## LaCoZn3 [Pm-3m], at 15 GPa
PBEsol results
remark: doubtful
largest spin moment on one atom: 0.001 μB

## Ba₃V₂O₆ [I4/mmm]
HSE06 results
largest spin moment on one atom: 1.784 μB

## C₇H₇Cl₂CuN₇ [P1̄], at 3 GPa
DD-r2SCANH results
largest spin moment on one atom: 0.720 μB

## C₁₄H₁₆Cu₂N₈S₄ [P1̄], at 1 GPa
r2SCAN+D3(BJ) results
largest spin moment on one atom: 0.510 μB

## β-NiC₂O₄
WC results
largest spin moment on one atom: 1.547 μB

## RbIrBiO₆ [P312]
HSE06 results
largest spin moment on one atom: 1.459 μB

## Mn₃GaVSe₈ [R3m], +1% biaxial strain in the (0001) plane, other dimensions held
HSE06 results
remark: doubtful
largest spin moment on one atom: 3.551 μB

## C20H14MnO10 [P-1]
HSE06 results
largest spin moment on one atom: 4.391 μB

## Pu₂O₂Se [P3̄m1]
LDA results
largest spin moment on one atom: 4.572 μB

## HfTaV2O6 [R3]
HSE06 results
largest spin moment on one atom: 2.504 μB

## CdCr₂VO₆ [R3], +3% uniaxial strain along [11-20], other dimensions held
r²SCAN results
largest spin moment on one atom: 2.603 μB
uniaxial stress, positive in tension: 8.012 GPa

## CrVO4-type PVO₄, spins up-up-down-down
optPBE-vdW results
largest spin moment on one atom: 1.846 μB
energy relative to the parallel start: -16.75 meV per V atom
measured: PVO4 (Cmcm): ordered moment 0.8 μB (for V, at 2 K, by neutron diffraction, on a powder)

## MnPbTeO6 [P312]
LDA results
remark: not the ground state
largest spin moment on one atom: 2.610 μB

## Cs2NaFeI6 [P-3m1]
MN15-L results
largest spin moment on one atom: 3.949 μB

## MoMnCl₅ [C2/c]
HSE06 results
largest spin moment on one atom: 4.500 μB

## Pb₂CoWO₆ [C2/m]
HSE06 results
largest spin moment on one atom: 2.732 μB

## YbRuO3 [Pnma]
HSE06 results
largest spin moment on one atom: 0.974 μB

## Cr₂VNb₂N₅ [P1̄], C2/m order
HISS results
largest spin moment on one atom: 2.585 μB

## MgCrF₅ [C2/c], spins 90° spiral
WC results
largest spin moment on one atom: 2.316 μB
energy relative to the parallel start: 1.495 meV per Cr atom

## GdOF [Cmme]
PBEsol+U results
largest spin moment on one atom: 6.847 μB

## NaTbSe2 [R-3m]
HSE06 results
largest spin moment on one atom: 5.893 μB

## CsAgRuCl6 [P312]
r²SCAN results
largest spin moment on one atom: 1.333 μB

## Rb2CuCrCl6 [P-3m1], spins up-up-down
PBEsol results
largest spin moment on one atom: 2.608 μB
energy relative to the parallel start: -1.546 meV per Cr atom

## BaMn2F6 [P-31m], spins 120° spiral
PBEsol results
largest spin moment on one atom: 4.550 μB
energy relative to the parallel start: -0.754 meV per Mn atom

## Cs₂KVBr₆ [Fm3̄m], spins alternating (001) planes
mTASK results
largest spin moment on one atom: 2.151 μB

## FePd₂Cu [I4/mmm], spins 90° spiral
PBEsol results
largest spin moment on one atom: 3.152 μB
energy relative to the parallel start: 89.29 meV per Fe atom
density of states within about 0.4 eV of the Fermi level: 0.720 states/eV per atom

## VO₂(R), +1.12% shear strain between [110] and [001]
HSE06 results
remark: doubtful: the cells may be in different spin or electronic states, so their differences needn't come from the stated change
largest spin moment on one atom: 0.909 μB

## Y₅Mo₂O₁₂ [C2/m], -1.5% uniaxial strain along [100]
HSE06 results
largest spin moment on one atom: 0.338 μB

## VSe [P6₃/mmc], -2.4% biaxial strain in the (10-10) plane
HISS results
remark: not the ground state
largest spin moment on one atom: 2.734 μB

## Fe₂P₂O₇ [P2₁/c]
r²SCAN results
largest spin moment on one atom: 3.705 μB

## EuCuSH [P4/nmm]
Hartree-Fock results
largest spin moment on one atom: 6.810 μB

## BaCo₂F₆ [P3̄1m]
HSE06 results
largest spin moment on one atom: 2.641 μB
median energy of the optical transitions: 16.60 eV